Cu1 Ge1 O3 in P2_1/c (biaxially strained by +1.5% in the (001) plane) was studied in GGA-PBEsol, where its atomic volume equals 10.5 Å³ per atom. Experiment gives unstrained Cu1 Ge1 O3 (Pmma) a volume of 11.98 Å³/atom (diffraction). Al1 La1 Se3 in Pm-3m was studied in LDA, where its atomic volume equals 22.7 Å³ per atom. Ba1 Cu2 P2 in I4/mmm (biaxially strained by +1.2% in the (100) plane) was studied in r²SCAN, where its atomic volume equals 19.6 Å³ per atom. Ba5 Bi2 O1 Te1 in P4/mmm was studied in HSE06, where its atomic volume equals 39.3 Å³ per atom. Within r2SCAN+SOC, Cd1 Pt3 Sb4 Sr2 in P-4m2 is found to have an atomic volume of 24.3 Å³ per atom. Al1 B6 N7 in R3 was studied in r²SCAN, where its atomic volume equals 9.4 Å³ per atom. Within GGA-PBEsol, cubic In2Ge2O7 (-1.2% [110] uniaxial strain) is found to have an atomic volume of 10.5 Å³ per atom. In experiments on unstrained In2Ge2O7 (C2/m), the volume is 12.73 Å³/atom (300 K, diffraction). Within rVV10, C5H10N10O2 in P-1 is found to have an atomic volume of 10.1 Å³ per atom. In the lab, it shows a volume of 10.41 Å³/atom (100 K, diffraction). In7Pb5 in Pmm2 (+1.5% biaxial strain in the (001) plane) was studied in HSE06, where its atomic volume equals 29.0 Å³ per atom. Ni1 Pt1 Si4 Zr2 in Cmc2_1 (biaxially strained by +1.5% in the (001) plane) was studied in r²SCAN, where its atomic volume equals 16.0 Å³ per atom. Within LDA, Hg1 Se2 Te1 in C2/m is found to have an atomic volume of 25.4 Å³ per atom. Ba1 Cu2 Pt3 in P6/mmm was studied in HSE06, where its atomic volume equals 18.2 Å³ per atom. Al2 Au1 Cu1 S4 in I-4 (under an applied pressure of 2 GPa) was studied in GGA-PBEsol, where its atomic volume equals 18.9 Å³ per atom. Li3 S1 Se3 V1 in R3m was studied in r2SCAN0, where its atomic volume equals 28.3 Å³ per atom. As2 Be1 in C2/c (under an applied pressure of 16 GPa) was studied in PET-OMAD-S (machine-learned potential), where its atomic volume equals 16.0 Å³ per atom. C6H14S5 in C2 (under an applied pressure of 3 GPa) was studied in HSE06+D3, where its atomic volume equals 9.8 Å³ per atom. Within PET-OMat-S (machine-learned potential), Pd1 Ta1 in P4/nmm (+2% [100] uniaxial strain) is found to have an atomic volume of 16.7 Å³ per atom. ordered NaTa0.5Nb0.5O3 in Imm2 was studied in HSE06, where its atomic volume equals 12.3 Å³ per atom. Within GGA-PBEsol, ordered IrNiGe1.5Si0.5 in Pm (biaxially strained by -1.5% in the (010) plane) is found to have an atomic volume of 14.0 Å³ per atom. B1 Mg2 N3 Zn1 in I4/mmm was studied in vdW-DF2, where its atomic volume equals 11.2 Å³ per atom. Within rev-vdW-DF2, ordered SnZnTe0.75Se1.25 in Cmm2 (ordered Cmm2 structure with 25% unlike-atom pairs) is found to have an atomic volume of 28.3 Å³ per atom. Within PET-OMat-S (machine-learned potential), Co1 Cu5 Pt1 in Cm (biaxially strained by -1% in the (001) plane) is found to have an atomic volume of 12.2 Å³ per atom. Within HSE06, AgInAl5 in P4/mmm is found to have an atomic volume of 19.4 Å³ per atom. In1 Pt3 in I4/mmm (+1.6% [110] uniaxial strain) was studied in GGA-PBEsol, where its atomic volume equals 16.1 Å³ per atom. Experimentally, unstrained In1 Pt3 (Pm-3m) has a volume of 15.86 Å³/atom (diffraction). Cr2 Mn1 Se6 Si1 in R3 was studied in MACE-MPA-0 (machine-learned potential), where its atomic volume equals 20.4 Å³ per atom. Within PET-MAD-S 1.6 (machine-learned potential), Hf1 Ni3 P4 Pd1 Ti2 in Pm (under an applied pressure of 6 GPa) is found to have an atomic volume of 13.7 Å³ per atom. Within PET-OMAD-S (machine-learned potential), Cu7 Hg3 in C2/m (+3% [001] uniaxial strain) is found to have an atomic volume of 14.1 Å³ per atom. rhombohedral BiAlO3 in R3c (biaxially strained by -0.5% in the (11-20) plane) was studied in r²SCAN, where its atomic volume equals 11.0 Å³ per atom. Within GGA-PBEsol, VWAs2 in Pmc21 is found to have an atomic volume of 15.3 Å³ per atom. C3H3IO2 in Cmce (under an applied pressure of 2 GPa) was studied in rVV10, where its atomic volume equals 11.9 Å³ per atom. Measurements on C3H3IO2 (Cmce) at ambient pressure find a volume of 13.97 Å³/atom (213 K, diffraction). TaGeSe2 in P63/mmc was studied in r²SCAN, where its atomic volume equals 22.1 Å³ per atom. ordered Zr0.5Ti0.5O2 in I4_1md (under an applied pressure of 6 GPa) was studied in revTPSS, where its atomic volume equals 11.5 Å³ per atom.